According to DFT (PBEsol), inverse Heusler AlNiFe2 has a net spin moment of 1.16 μ_B/atom. Experimentally, it has a saturation moment per atom of 1.115 μB (inverse Heusler, Hg2CuTi type, SQUID magnetometry).
According to DFT (LDA), GaAlFe2Co4 (Pmmn) (2 + 2 superlattice) has a net spin moment of 1.21 μ_B/atom.
At the optB88-vdW level, GaCo2Sr (Pmmn) shows a net spin moment of 0.57 μ_B/atom.
At the DFT (r2SCAN) level, Cd3Zn3Co2Mg4 (R-3m) (2 + 2 superlattice) shows a net spin moment of 0.24 μ_B/atom.